Calculated properties

r²SCAN+D4 gives ScOs2 [P63/mmc] a formation energy from the elements of -0.42 eV/atom. PBEsol+U gives NaCl-type SmTe (explicit 4f valence electrons) a formation energy from the elements of -1.72 eV/atom. revTPSS predicts that rock salt SYb (remark: without LO-TO splitting) has an ω_max(Γ) of 245 cm^-1. Experiment gives it a zone-centre TO phonon of 199 cm⁻¹ (IR). r²SCAN+D3 predicts that chalcopyrite AgGaS2 (remark: the highest polar mode's) has a TO phonon frequency at Γ of 368 cm^-1. PET-MAD (a learned potential that was trained on r²SCAN), at its own relaxed structure and not DFT's gives 3R-Cl2Zr [R3m] a volume per atom of 22.5 Å3/atom. As measured, it has a volume of 21.33 Å³/atom (diffraction). HSEsol predicts that pyrite-type OsS2 has a volume per atom of 14.4 Å3/atom. In experiments on it, the volume is 14.79 Å³/atom (diffraction). r²SCAN+D3 predicts that Mn5Si3-type Zr5Si3 [P63/mcm] has a unit cell dimension a of 7.960 angstrom and a c-axis length of 5.538 angstrom. In the lab, it shows a = 7.89, c = 5.56 Å (D8_8). vdW-DF2 predicts that CoGa3 [P4_2/mnm] has a m_spin(Co) of 0.00 μB.